Simulation summary

- LaBe₂H₇ (lanthanum beryllium hydride) [R3̄, #148]: DFT (r2SCAN) atomic volume 9.1 Å3/atom
- NaLaS₂ (sodium lanthanum sulfide) [P3̄m1, #164]: DFT (r2SCAN) atomic volume 25.9 Å3/atom
- fluoborite (Mg₃(BO₃)F₃): DFT (r2SCAN) atomic volume 10.4 Å3/atom; vs observed: volume = 10.41 Å³/atom (diffraction)
- Ir2ReO6 [P42/mnm]: DFT (r2SCAN) atomic volume 10.8 Å3/atom
- KTaS3 [Cmcm]: r2SCAN+rVV10 atomic volume 26.3 Å3/atom
- Na6 O9 Se2 [Fm3̄m, #225]: DFT (r2SCAN) atomic volume 14.2 Å3/atom
- Ni6SbTe2 [I4mm]: DFT (r2SCAN) atomic volume 15.1 Å3/atom
- LiMnTiO₄ (lithium manganese titanium oxide) [C2/c, #15]: DFT-PBE atomic volume 10.7 Å3/atom
- B2 C8 Hf4 Nb5 [R3̄m, #166]: DFT (r2SCAN) atomic volume 11.4 Å3/atom
- intermetallic ThRhAl [P6̄2m, #189]: DFT (r2SCAN) atomic volume 20.5 Å3/atom
- Rb₃PdH₃ (rubidium palladium hydride) [P4/mbm, #127]: hybrid DFT (HSE06) atomic volume 24.7 Å3/atom
- Ba1 Hg1 Si1 Te4 [I4̄, #82]: HSE06+D3 atomic volume 33.2 Å3/atom
- Mg2SiS4 [I-42m]: DFT (r2SCAN) atomic volume 23.5 Å3/atom
- LiYF₄ (lithium yttrium fluoride) [P4/nbm, #125]: r2SCAN0 atomic volume 11.6 Å3/atom; vs observed: LiYF4 (I41/a): volume = 11.93 Å³/atom (diffraction)
- SrMgVN₃ (strontium magnesium vanadium nitride) [Cc, #9]: DFT (r2SCAN) atomic volume 14.3 Å3/atom
- Rb2CrCl4 [Cmce]: r2SCAN+U atomic volume 29.6 Å3/atom; vs observed: Rb2CrCl4 (I4/mmm): volume = 29.78 Å³/atom (diffraction)
- intermetallic HoPd₄Au₃ [Pmmm, #47]: vdW-DF3-opt2 atomic volume 16.8 Å3/atom
- NiOsP (nickel osmium phosphide) [Pnma, #62]: DFT (r2SCAN) atomic volume 11.9 Å3/atom
- BaFe₂Sb₂ (barium iron antimonide) [I4/mmm, #139]: r2SCAN+rVV10 atomic volume 25.4 Å3/atom
- BaMnCl₅ (barium manganese chloride) [P4/mmm, #123]: r2SCAN+U atomic volume 29.9 Å3/atom
- AgCuSe (silver copper selenide) [C2/m, #12]: r2SCAN+rVV10 atomic volume 19.1 Å3/atom; vs observed: AgCuSe (Pmmn): volume = 17.57 Å³/atom (diffraction)
- intermetallic Nb₂WPd [Cmmm, #65]: DFT (r2SCAN) atomic volume 16.5 Å3/atom
- Bi1 Cu1 O1 S1 [P4/nmm, #129]: DFT (r2SCAN) atomic volume 16.1 Å3/atom
- Cs₄BaU₃O₁₂ (cesium barium uranium oxide) [Im3̄, #204]: DFT (r2SCAN) atomic volume 18.5 Å3/atom